Calculated properties

According to SCAN, a (001)-oriented slab of AlTaO4 (aluminum tantalate) (≈10 Å thick, O → Se substitution at the outermost O sites) has an ionisation energy of 6.32 eV.

According to DFT (LDA), a nanosheet of ordered W0.5Mo0.5Te2 (C2/m) (thickness 1 layer) has an ionisation energy of 5.07 eV.

According to DFT-PBEsol, the (001) surface of rock-salt RbCl (Fm-3m) (6.5 Å film) has an ionisation energy of 6.04 eV.

At the DFT-PBE level, chalcopyrite cadmium tin arsenide (110) (8.6 Å thick) shows an ionisation energy of 4.91 eV.

At the BLYP level, GeSi2 (001) (C2/c) (12.9 Å film with H-terminated surfaces) shows an ionisation energy of 4.33 eV.

At the DFT-r2SCAN level, a sheet of TiSnS4 (C2/m) (2 layers) shows an ionisation energy of 6.67 eV.

According to rev-vdW-DF2, a nanosheet of SnGeS3 (P21/c) (thickness 1 layer) has an ionisation energy of 5.82 eV.

According to rVV10, a nanosheet of ordered InSe0.5S0.5 (P63mc) (2-layer slab) (remark: doubtful) has an ionisation energy of 6.19 eV.

According to DFT-r2SCAN, a nanosheet of ordered In0.5Ga0.5Te has an ionisation energy of 5.59 eV.

At the DFT-PBEsol level, the (10-10) surface of Al5GaN6 (P31m) (4.7 Å film) shows an ionisation energy of 5.46 eV.

At the HSE06@PBE level, substitutional P on the S site (PS) in a sheet of In6TeSe3S2 (site fraction 1/6) (remark: doubtful) shows an ionisation energy of 6.17 eV.

According to DFT-PBE, a (110)-oriented slab of InP (indium phosphide) (≈8 Å thick, P → As substitution at the outermost P sites) has an ionisation energy of 4.80 eV.

At the PBEsol+D3(BJ) level, a nanosheet of hexagonal H2CdO2 (thickness 1 layer) shows an ionisation energy of 4.37 eV.

At the PBE+D3 level, Al3P2As (11-20) (P3m1) (9.8 Å thick) shows an ionisation energy of 5.37 eV.

At the DFT (LDA) level, AuInTe2 (11-20) (P3m1) (9.3 Å thick) shows an ionisation energy of 5.14 eV.

According to DFT-r2SCAN, a nanosheet of HfO2 (hafnium oxide) (P-3m1) (2-layer slab) has an ionisation energy of 8.25 eV.

At the PBE+D3(BJ) level, a nanosheet of InSe (indium monoselenide) (R3m) (3-layer slab) shows an ionisation energy of 5.48 eV.

At the DFT-r2SCAN level, the (100) surface of LaTaO4 (lanthanum tantalate) (I-4m2) (6.0 Å thick) shows an ionisation energy of 5.44 eV.

According to DFT-HSE06, a nanosheet of PtS2 (platinum disulfide) (P-3m1) (2-layer slab) has an ionisation energy of 5.96 eV.

According to DFT-PBEsol, SnGeSi4 (010) (Imm2) (4.0 Å film with H-terminated surfaces) has an ionisation energy of 4.74 eV.

According to DFT-PBE, alpha-quartz silica (0001) (11.0 Å thick) has an ionisation energy of 8.36 eV. Measurements on SiO2 (amorphous) find an ionisation energy of 9.4 eV.

At the SCAN level, the (001) surface of BiPO4 (bismuth phosphate) (Cmcm) (14.4 Å thick) shows an ionisation energy of 7.54 eV.

At the TPSS level, ordered Si0.5Ge0.5O2 (100) (P21) (4.4 Å thick) shows an ionisation energy of 8.43 eV.

According to SCAN, a sheet of BiSbSTe2 (remark: doubtful) has an ionisation energy of 5.27 eV.

At the DFT-HSE06 level, Mg6SiSnGe (100) (Imm2) (4.6 Å thick) shows an ionisation energy of 3.99 eV.

According to DFT (LDA), a nanosheet of WS2 (tungsten disulfide) (P63/mmc) (thickness 1 layer) has an ionisation energy of 5.94 eV. Experimentally, WS2 (R3m) has an ionisation energy of 5.74 eV (film, 1 layer).

At the DFT-PBEsol level, wurtzite zinc selenide (10-10) (14.0 Å thick) shows an ionisation energy of 5.71 eV. Experiment gives ZnSe (F-43m) an ionisation energy of 6.82 eV (vacuum-cleaved surface).

According to PBE0@PBE, a nanosheet of WTe2 (tungsten ditelluride) (R3m) (2-layer slab) (remark: doubtful) has an ionisation energy of 5.22 eV.

At the DFT-PBE level, InGaAl2P4 (11-20) (R3m) (3.9 Å thick) shows an ionisation energy of 5.98 eV.

At the DFT-PBE level, a nanosheet of LaYGeI2 (R3m) (thickness 1 layer) (remark: doubtful) shows an ionisation energy of 4.61 eV.

According to HSE06@PBE, cubic zinc sulfide (110) (5.7 Å thick) has an ionisation energy of 6.81 eV. Experimentally, the (110) surface of ZnS (F-43m) has an ionisation energy of 7.5 eV ((110) face, photoemission).

At the PBE+D4 level, a nanosheet of AlBN2 shows an ionisation energy of 5.29 eV.